Computed values

At the HSE level, rhombohedral Bi2TeS2 (space group R-3m, rhombohedral) shows a calculated band gap of 1.73 eV.

According to HSE, spinel Sn3N4 (space group Fd-3m) has a calculated band gap of 1.71 eV. In experiments on it, the band gap is 1.55 eV (γ, spinel).

At the HSE level, YMoN3 (space group C2/c) shows a calculated band gap of 2.98 eV.

According to r²SCAN, Hf4MnN2 (space group Cmcm) has a calculated band gap of 0.00 eV.

At the r²SCAN level, Ca4Co3C5 (space group P-1) shows a calculated band gap of 0.36 eV.

According to HSE06+D3, monoclinic SiSe2 (silicon diselenide) (space group P21/c, monoclinic) has a calculated band gap of 3.15 eV. Measurements on SiSe2 (phase not stated) find a band gap of 2.4 eV.

According to r²SCAN0, monoclinic strontium lead oxide (SrPbO2) (space group C2/c, monoclinic) has a calculated band gap of 3.24 eV.

At the HSE06+D3 level, orthorhombic ZnAlON (space group Pmc21, orthorhombic) shows a calculated band gap of 3.55 eV.

At the HSE level, monoclinic InTeS (space group P21, monoclinic) shows a calculated band gap of 1.26 eV.

At the HSEsol level, rhombohedral InSbTe3 (space group R3m, rhombohedral) shows a calculated band gap of 0.23 eV.

According to GW (G0W0@r²SCAN), Al4CON2 (space group Pmn21) has a calculated band gap of 5.24 eV.

At the HSE level, orthorhombic yttrium indium nitride (YInN2) (space group Pna21, orthorhombic) shows a calculated band gap of 2.59 eV.

At the HSE level, rhombohedral Ge3SiTe4 (space group R3m, rhombohedral) shows a calculated band gap of 0.43 eV.

According to HSE, defect chalcopyrite CdIn2Te4 (space group I-4) has a calculated band gap of 1.66 eV. Experiment gives CdIn2Te4 (I-4) a band gap of 1.15 eV (indirect).

According to r²SCAN+D4, trigonal GeSb4Se4 (space group P-3m1, trigonal) (remark: without spin-orbit coupling) has a calculated band gap of 0.00 eV.

According to HSE, wurtzite magnesium telluride has a calculated band gap of 3.30 eV. Experimentally, it has a band gap of 3.49 eV (β, wurtzite, direct).

At the G0W0 with spin-orbit coupling level, orthorhombic gallium aluminum oxide (GaAlO3) (space group Pna21, orthorhombic) shows a calculated band gap of 6.47 eV. Measurements on GaAlO3 (alloy, R-3c) find a band gap of 6.45 eV (film, XPS energy-loss onset).

According to HSE, monoclinic lanthanum yttrium scandium oxide (LaY3Sc4O12) (space group Pm, monoclinic) has a calculated band gap of 6.19 eV.

At the HSE level, Ti3GeO8 (space group Cmmm) shows a calculated band gap of 3.14 eV.

At the HSE level, rhombohedral PbSb2Te4 (space group R-3m, rhombohedral) shows a calculated band gap of 0.42 eV.

According to r²SCAN, NaSc3Se4 (space group P63/mmc) has a calculated band gap of 0.00 eV.

At the r²SCAN+rVV10 level, Bi2Al4O9 (space group Pbam) shows a calculated band gap of 3.22 eV.

According to HSE, triclinic copper platinum fluoride (CuPtF6) (space group P-1, triclinic) has a calculated band gap of 3.53 eV.

At the G0W0 with spin-orbit coupling level, defect chalcopyrite zinc thiogallate shows a calculated band gap of 3.90 eV.